Computed values

Within DFT (PBEsol), Y17Zr20N40 (R-3m) is found to have a density of 6.37 g/cm³, an energy above competing phases of 56 meV/atom and a states at Fermi level of 0.16 per eV per atom. Within DFT (r2SCAN), B20 FeGe is found to have a volume of 13.2 Å³/atom. In experiments on it, the volume is 12.89 Å³/atom (diffraction). Within DFT-LDA, rock-salt TiN (Fm-3m) is found to have a density of 5.66 g/cm³, an energy above competing phases of -85 meV/atom and a states at Fermi level of 0.39 per eV per atom. In experiments on it, the density is 5.4 g/cm³ (cubic (fcc)). ThCo3 (Pnma) was studied in DFT (r2SCAN), where its mean surface energy of the equilibrium shape equals 1.48 J/m², its share of the equilibrium shape on its main form of face equals 36 %, its flatness of the equilibrium shape equals 1.03, its elongation of the equilibrium shape equals 1.32, its sphericity of the equilibrium shape equals 0.94 and its formation energy of a 5 nm particle equals 0.188 eV per atom. MgFe2O4 (R-3m) was studied in r2SCAN+U+rVV10, where its shear modulus equals 48.9 GPa and its Young's modulus equals 132 GPa. As measured, MgFe2O4 (alloy, Fd-3m) has a shear modulus of 80.1 GPa (ultrasonics at 300 MPa). CuZnScS3 (R3m) was studied in an optimally tuned hybrid with spin-orbit coupling, where its calculated band gap equals 2.28 eV. Within r2SCAN+rVV10, TlLaTiO4 (P4/nmm) is found to have a density of 7.26 g/cm³, an energy above competing phases of 27 meV/atom and a cohesive energy of 6.28 eV/atom. Ca7BiCu16O32 (P-4) was studied in r2SCAN+U, where its density equals 5.43 g/cm³, its energy above competing phases equals 7 meV/atom and its states at Fermi level equals 0.12 per eV per atom.